{"formula": "CoW₃", "sg": "Pm-3n", "xc": "PBEsol", "total magnetic moment per atom [Bohr magnetons per atom]": 0.28}
{"formula": "Ni₆TiZn", "sg": "Cmmm", "case": "using the ZrTiNi₆ cell parameters", "xc": "SOGGA", "total magnetic moment per atom [Bohr magnetons per atom]": 0.10}
{"formula": "Cd₅NiO₆", "sg": "C2/m", "xc": "AM05", "total magnetic moment per atom [Bohr magnetons per atom]": 0.17}
{"formula": "Ni₂O₄Sn", "sg": "Fd-3m", "xc": "PBEsol+U", "remark": "not the ground state", "total magnetic moment per atom [Bohr magnetons per atom]": 0.57}
{"formula": "vanadium disulfide", "sg": "R3m", "case": "-2.4% [1-100] uniaxial strain", "xc": "r2SCAN+rVV10", "total magnetic moment per atom [Bohr magnetons per atom]": 0.33}
{"formula": "HfRuVSi2", "sg": "I-4m2", "xc": "HSE06", "total magnetic moment per atom [Bohr magnetons per atom]": 0.36}
{"formula": "FeKLa₂O₆", "sg": "R-3", "xc": "PBEsol", "total magnetic moment per atom [Bohr magnetons per atom]": 0.30}
{"formula": "Mn2InGa", "sg": "P4/mmm", "case": "on the lattice of Ti2InGa", "xc": "r2SCAN-L", "total magnetic moment per atom [Bohr magnetons per atom]": 1.70}
{"formula": "vacancy-ordered double perovskite Br₆Cs₂Ru", "xc": "LDA", "total magnetic moment per atom [Bohr magnetons per atom]": 0.22}
{"formula": "MnPd2PtO6", "sg": "Cmmm", "xc": "r2SCAN", "total magnetic moment per atom [Bohr magnetons per atom]": 0.47}
{"formula": "CoMn₂Ni₃", "sg": "P3m1", "xc": "HSE06", "total magnetic moment per atom [Bohr magnetons per atom]": 2.21}
{"formula": "AuPdTi₂", "sg": "Fm-3m", "case": "using the Sc₂PdAu cell parameters", "xc": "LDA (VWN)", "total magnetic moment per atom [Bohr magnetons per atom]": 0.11}
{"formula": "NiZrF6", "sg": "Fm-3m", "case": "+1.5% biaxial strain in the (001) plane, other dimensions held", "xc": "HSE06", "total magnetic moment per atom [Bohr magnetons per atom]": 0.25}
{"formula": "AgFe₂Ni₃", "sg": "P4/mmm", "xc": "r2SCAN", "remark": "doubtful: it relaxed to a cell whose proportions differ from the given one's by over 8%", "total magnetic moment per atom [Bohr magnetons per atom]": 1.37}
{"formula": "CoF₆Rb", "sg": "R-3m", "case": "using the RbIrF₆ cell parameters", "xc": "r2SCAN", "total magnetic moment per atom [Bohr magnetons per atom]": 0.25}
{"formula": "gadolinium indate", "sg": "R-3c", "xc": "HSE06", "total magnetic moment per atom [Bohr magnetons per atom]": 1.40}
{"formula": "CrMn₂ReTa₂", "sg": "C2/m", "xc": "PBEsol", "total magnetic moment per atom [Bohr magnetons per atom]": 0.36}
{"formula": "MnNi₅", "sg": "Cmmm", "xc": "r2SCAN+SOC", "total magnetic moment per atom [Bohr magnetons per atom]": 1.16}
{"formula": "tetragonal Heusler FeRh₂Sn", "xc": "PBEsol+SOC", "remark": "not the ground state", "total magnetic moment per atom [Bohr magnetons per atom]": 0.00, "experiment": "saturation moment per atom = 0.925 μB (tetragonally distorted Heusler, 4.2 K)"}
{"formula": "CoNiPt₂", "sg": "C2/m", "xc": "r2SCAN", "total magnetic moment per atom [Bohr magnetons per atom]": 0.85}
{"formula": "cubic BaFeO₃", "sg": "Pm-3m", "xc": "LDA", "total magnetic moment per atom [Bohr magnetons per atom]": 0.69, "experiment": "saturation moment per atom = 0.7 μB (cubic perovskite, powder, in a saturating field, magnetisation)"}
{"formula": "C₂CuN₂O₂", "sg": "P-1", "xc": "HSE06+D3(BJ)", "remark": "not the ground state", "total magnetic moment per atom [Bohr magnetons per atom]": 0.14}
{"formula": "Mg2ZnCu2O5", "sg": "Imm2", "xc": "PBEsol+U+SOC", "total magnetic moment per atom [Bohr magnetons per atom]": 0.20}
{"formula": "ReS₈TiV₂", "sg": "Pmm2", "xc": "PBEsol+SOC", "total magnetic moment per atom [Bohr magnetons per atom]": 0.09}
{"formula": "GaMnNi", "sg": "P6₃/mmc", "xc": "MS-PBEl", "total magnetic moment per atom [Bohr magnetons per atom]": 1.19}
{"formula": "ScCo2Sn", "sg": "Fm-3m", "case": "at 5 GPa", "xc": "optB88-vdW+SOC", "total magnetic moment per atom [Bohr magnetons per atom]": 0.26, "experiment": "ScCo2Sn (Fm-3m) at ambient pressure: saturation moment per atom = 0.255 μB (at 4.2 or 5 K)"}
{"formula": "Al₂Mn", "sg": "P4/mmm", "case": "using the MnGa₂ cell parameters", "xc": "LDA", "total magnetic moment per atom [Bohr magnetons per atom]": 0.17}
{"formula": "CeHTe", "sg": "P6₃/mmc", "xc": "PBEsol+SOC", "total magnetic moment per atom [Bohr magnetons per atom]": 0.32}
{"formula": "HgMn₃STe₃", "sg": "Amm2", "xc": "vdW-DF2", "remark": "not the ground state", "total magnetic moment per atom [Bohr magnetons per atom]": 1.81}
{"formula": "Fe₃V", "sg": "Pm-3m", "case": "+0.5% [111] uniaxial strain", "xc": "r2SCAN", "remark": "doubtful", "total magnetic moment per atom [Bohr magnetons per atom]": 1.19}
{"formula": "Mo2MnS2Se4", "sg": "P3m1", "xc": "PBEsol+SOC", "remark": "not the ground state", "total magnetic moment per atom [Bohr magnetons per atom]": 0.23}
{"formula": "TiCo2Pt", "sg": "P4/mmm", "xc": "r2SCAN+rVV10", "remark": "doubtful", "total magnetic moment per atom [Bohr magnetons per atom]": 0.46}